{"formula": "zinc blende BeSe", "case": "at 5 GPa", "xc": "DFT (PBEsol)", "remark": "without LO-TO splitting", "ω_max(Γ) [cm⁻¹]": 551, "experiment": "BeSe (F-43m): highest zone-centre phonon = 501 cm⁻¹ (film, Raman scattering)"}
{"formula": "Ga5PAsSb3", "sg": "Imm2", "xc": "PET-OMAD-S (machine-learned potential)", "incompressibility [GPa]": 56}
{"formula": "Ca6Bi3IBr2", "sg": "C2/m", "xc": "DFT (PBEsol)", "incompressibility [GPa]": 26}
{"formula": "SnCdTe2", "sg": "P3m1", "case": "-1.5% biaxial strain in the (0001) plane", "xc": "hybrid DFT (HSE06)", "computed E_g (direct) [eV]": 0.471}